Simulation summary

We ran DFT-r2SCAN on tetragonal CsPbI3 (space group P4/mbm) and found that its electron effective mass is 0.20 m_e.

When rhombohedral Zn2SnHfO6 (space group R3) is calculated with DFT-PBEsol, the electron effective mass is 0.29 m_e.

When Ga2AlBN4 (space group Pm) is calculated with MS2, the electron effective mass is 0.33 m_e.

Experiment gives unstrained Cu2O (cuprite, Pn-3m) an electron mass of 0.99 m_e. When cubic Cu2O (space group Pn-3m) (+1% [110] uniaxial strain) is calculated with DFT (LDA), the electron effective mass is 0.96 m_e.

When monoclinic InGaO3 (space group Cm) (+3% [001] uniaxial strain) is calculated with DFT-PBEsol, the electron effective mass is 0.18 m_e.

We ran r2SCAN+D3(BJ)-ATM on tetragonal NaLiI6O16 (space group P-4) (under biaxial strain of -1.6% in the (100) plane) (remark: doubtful: the cells may differ in a second way, such as a distortion that only some of them made, so their differences needn't come from the stated change) and found that its electron effective mass is 1.33 m_e.

We ran DFT (LDA) on rhombohedral SnZnO2 (space group R3m) (remark: doubtful: the gap is so narrow that the bands may be inverted) and found that its electron effective mass is 0.42 m_e.

When cubic LiLaHfTiO6 (space group F-43m) (under 2.5 GPa) is calculated with DFT-PBE (remark: doubtful), the electron effective mass is 0.65 m_e.

We ran DFT-PBE on rhombohedral Al2PAs (space group R3m) (uniaxial ε_[0001] = +3%, ε_⊥ = 0) and found that its electron effective mass is 0.33 m_e.

We ran r2SCAN+rVV10 on SiGe (space group Cm) (+3% biaxial strain in the (001) plane, other dimensions held) and found that its electron effective mass is 0.15 m_e.

When Sr2GaTaO6 (space group Fm-3m) is calculated with rSCAN, the electron effective mass is 1.12 m_e.

When GaB3N2P2 (space group Pmm2) (at 8 GPa) is calculated with rVV10, the electron effective mass is 0.42 m_e.